Computed values

trigonal Hf3Co3Cu4 (P3m1), in the unit cell of Ti3Co3Cu4; PBEsol; DOS within ~0.2 eV of EF 0.750 states/eV per atom; spin polarization near EF -37.64 %; maximum local spin moment 1.588 Bohr magnetons
orthorhombic Nb3V5Pt (Imm2); PBEsol; DOS within ~0.2 eV of EF 0.967 states/eV per atom
orthorhombic Ti3InO (Cmcm); r²SCAN; DOS within ~0.2 eV of EF 0.562 states/eV per atom
SrLi2Ni (Cmcm), on the lattice of SrLi2Pd; r²SCAN; DOS within ~0.2 eV of EF 0.409 states/eV per atom; Hill shear modulus 13.02 GPa; Young's modulus E in the Hill approximation 32.44 GPa; Poisson's ratio from the Hill-averaged bulk and shear moduli 0.246; vL (polycrystal) 3.701 km/s; transverse wave speed cT in a polycrystalline solid 2.149 km/s
tetragonal LaPd5Al4 (P4/mmm); HSE03; DOS within ~0.2 eV of EF 0.317 states/eV per atom
Ru4CuAl5 (P4/mmm), -3% uniaxial strain along [100]; TASK; DOS within ~0.2 eV of EF 0.519 states/eV per atom
Hf5ZrAlAs2 (Amm2); PBEsol; DOS within ~0.2 eV of EF 0.281 states/eV per atom
Ti3Mo4 (I4/mmm), +0.8% biaxial strain in the (001) plane; MS-PBEl; DOS within ~0.2 eV of EF 1.045 states/eV per atom
D03 Mn3Ga, (111) plane strained biaxially by +3%; r²SCAN; DOS within ~0.2 eV of EF 0.559 states/eV per atom; average electron speed at the Fermi level 4.249 10⁵ m/s; spin polarization near EF -6.32 %; maximum local spin moment 3.770 Bohr magnetons; vs measured: unstrained Mn3Ga (I4/mmm): ordered moment = 2 μB (powder, for Mn, neutron diffraction)
NbOs3 (Pm-3m); PBEsol+D3(BJ); DOS within ~0.2 eV of EF 1.015 states/eV per atom; average electron speed at the Fermi level 5.093 10⁵ m/s; Hill shear modulus 196.5 GPa; Young's modulus E in the Hill approximation 501.0 GPa; C12 274.3 GPa; C44 240.4 GPa
γ′-trinickel aluminide; HSE06; DOS within ~0.2 eV of EF 0.220 states/eV per atom; spin polarization near EF 19.95 %; Hill shear modulus 86.12 GPa; Young's modulus E in the Hill approximation 223.1 GPa; C11 240.4 GPa; C12 152.1 GPa; vs measured: shear modulus = 77 GPa (γ', polycrystalline average), Young's modulus = 200 GPa, C11 = 223 GPa (L1_2, single crystal, 298 K), C12 = 149 GPa (L1_2, extrapolated to 0 K)
rhombohedral Zr2Co3Ni (R-3m), (10-10) plane strained biaxially by -0.75%; optB88-vdW; DOS within ~0.2 eV of EF 1.218 states/eV per atom
tetragonal LuPd5Al2 (I4/mmm), in the unit cell of NpPd5Al2; HSE06; DOS within ~0.2 eV of EF 0.219 states/eV per atom
monoclinic Ni4Pd3In3 (P2/m), in the unit cell of Ni4Cu3In3; r²SCAN; DOS within ~0.2 eV of EF 0.606 states/eV per atom
rhombohedral CrV2MoO6 (R3), (0001) plane strained biaxially by -2.4%; AM05; DOS within ~0.2 eV of EF 0.578 states/eV per atom; spin polarization near EF -12.21 %; maximum local spin moment 1.801 Bohr magnetons
cubic perovskite SrTaO3 (Pm-3m), (110) plane strained biaxially by +4.5%; PBEsol; DOS within ~0.2 eV of EF 0.241 states/eV per atom; energy difference ΔE with respect to the unstrained lattice 44.01 meV atom⁻¹; ⟨σ∥⟩ (tension positive) 11.73 GPa
cubic wolfram (Fd-3m); r²SCAN; DOS within ~0.2 eV of EF 1.377 states/eV per atom
tetragonal Ta5Mn4Ni (P4/mmm), (001) plane strained biaxially by +2%; HSE06; DOS within ~0.2 eV of EF 0.371 states/eV per atom; energy difference ΔE with respect to the unstrained lattice 15.54 meV atom⁻¹; ⟨σ∥⟩ (tension positive) 8.630 GPa
Sr2LaSnO (P4/mmm); r2SCAN-L; DOS within ~0.2 eV of EF 0.487 states/eV per atom
rhombohedral Fe5CoNi (R3m); r²SCAN; DOS within ~0.2 eV of EF 0.852 states/eV per atom; spin polarization near EF -70.58 %; maximum local spin moment 2.743 Bohr magnetons
rock salt zinc monoselenide; WC; DOS within ~0.2 eV of EF 0.351 states/eV per atom; average electron speed at the Fermi level 4.883 10⁵ m/s
rhombohedral AlTi2NbN4 (R3m), in the unit cell of CrTi2NbN4; r²SCAN; DOS within ~0.2 eV of EF 0.308 states/eV per atom
orthorhombic germanium(II) selenide (Pmma); TM; DOS within ~0.2 eV of EF 0.087 states/eV per atom
tetragonal ZrNbC2 (P4/mmm); PBEsol+SOC; DOS within ~0.2 eV of EF 0.322 states/eV per atom; average electron speed at the Fermi level 6.582 10⁵ m/s